Simulation summary

r2SCAN+rVV10+SOC predicts that SrMgZn(101) surface in P4/nmm, #129 (7.9 Å thick layer) has a calculated Eg of 0.00 eV.

HSE06+D3 predicts that a sheet of SiBiTe3 in R-3, #148 (number of layers: 1) has a calculated Eg of 1.97 eV. As measured, bulk SiBiTe3 (R-3) has a band gap of 0.25 eV (infrared absorption edge).